Computed values

NbAgSe₂ (space group P6₃/mmc, #194) was studied in r2SCAN, where its volume equals 20.0 Å³ per atom. K2ReCl6 (space group P4/mmm) was studied in HSE06, where its volume equals 27.6 Å³ per atom. As measured, K2ReCl6 (Fm-3m) has a volume of 26.64 Å³/atom (diffraction).